[PBE0] TiSe₂O₆ [P2₁/c], +1.6% biaxial strain in the (001) plane, other dimensions held: calculated smallest direct gap = 4.621 eV
[revTPSS] PbCa₃O₄ [C2/m]: calculated smallest direct gap = 2.632 eV
[PBE0@PBE] In₂SeS, atomically thin sheet: calculated smallest direct gap = 3.355 eV
[HSE06@PBE] AlBN₂ [C2/m]: calculated smallest direct gap = 4.397 eV
[HSE06@PBE] BaAlSiH [P3m1], +1% biaxial strain in the (0001) plane, other dimensions held (remark: doubtful: the k-points may have missed a band edge, or a crossing of bands): calculated smallest direct gap = 1.516 eV
[revPBE] GaSc₂AlN₄ [P2/m]: calculated smallest direct gap = 1.166 eV
[HSE06@PBE] GaAl2As3 [I-4m2], on the lattice of GaAl2P3: calculated smallest direct gap = 2.216 eV
[DFT-PBEsol] YScInN₃ [I4mm], -3% biaxial strain in the (100) plane, other dimensions held: calculated smallest direct gap = 0.376 eV
[GW (G₀W₀@PBE)] HfTiSi₂C₄ [P3m1], +3% biaxial strain in the (0001) plane: calculated smallest direct gap = 1.657 eV
[DFT-PBEsol] Hf₃ZrO₈ [P1]: calculated smallest direct gap = 3.885 eV
[GW (G₀W₀@PBE)] SiGe [Pmna]: calculated smallest direct gap = 1.018 eV
[DFT-PBE] Ca₂AsCl [P3m1], +1.5% biaxial strain in the (0001) plane: calculated smallest direct gap = 1.901 eV
[GW (G₀W₀@PBEsol)] TiOS [P-4m2]: calculated smallest direct gap = 2.151 eV
[r2SCAN+rVV10] AsGaSe₂Te [R3m] (remark: doubtful: the gap is so narrow that the bands may be crossed or inverted): calculated smallest direct gap = 0.395 eV
[DFT-HSE06] FePI [Pmn2₁]: calculated smallest direct gap = 1.462 eV
[PBE0@PBE] CdMg3S4 [P3m1]: calculated smallest direct gap = 3.874 eV
[PBE+D3(BJ)] HfGe₂TiO₈ [Pmm2], +2% uniaxial strain along [010]: calculated smallest direct gap = 2.098 eV
[HSE06@PBE] willemite-II Si₃N₄: calculated smallest direct gap = 5.818 eV; vs lab value: Si3N4 (c (cubic), Fd-3m): band gap = 4.8 eV
[DFT-PBEsol] wurtzite ZnTe: calculated smallest direct gap = 1.299 eV; vs lab value: ZnTe (P63mc): band gap = 2.3 eV (nanostructure, micro-photoluminescence of single nanowires at room temperature)
[PBE0@PBE] GeSb₂SeTe₃, atomically thin sheet, +2% uniaxial strain along a shortest lattice vector: calculated smallest direct gap = 1.737 eV
[GW (G₀W₀@PBEsol)] hexagonal Li₃Sb: calculated smallest direct gap = 2.542 eV; vs lab value: Li3Sb (Fm-3m): smallest direct gap = 3.1 eV (film, optical)
[HSE06@PBE] InGa₃Al₂As₆ [P3m1], +0.5% biaxial strain in the (11-20) plane: calculated smallest direct gap = 0.968 eV
[DFT-HSE06] YScGaN3 [P3m1]: calculated smallest direct gap = 2.938 eV
[HSE06@PBE] perovskite KMgF3 [Pm-3m], +3% uniaxial strain along [110]: calculated smallest direct gap = 9.619 eV